DFT results

tetragonal TiAuGa2 [P4/mmm, tetragonal] / r2SCAN / cell volume per atom 15.9 Å3/atom
TiO2(B) [C2/m, monoclinic], [001] axis strained uniaxially by +1% / r2SCAN / cell volume per atom 11.9 Å3/atom [observed: unstrained TiO2 (P42/mnm): volume = 10.41 Å³/atom (diffraction)]
CaIrPtO6 [P312] / PET-OMat-S (machine-learned potential) / cell volume per atom 13.4 Å3/atom
tetragonal ScAgS2 [P-42_1m, tetragonal] / PET-OMat-S (machine-learned potential) / cell volume per atom 19.4 Å3/atom
rhombohedral HfS2 [R-3m, rhombohedral] / LDA / cell volume per atom 21.4 Å3/atom
rhombohedral Al4PAs3 [R3m, rhombohedral] / PBEsol / cell volume per atom 22.3 Å3/atom
triclinic W8NbMo [P-1, triclinic], under biaxial strain of -1.5% in the (001) plane / HSE06 / cell volume per atom 15.7 Å3/atom
tetragonal LaAu4 [I4/mmm, tetragonal] / HSEsol / cell volume per atom 21.0 Å3/atom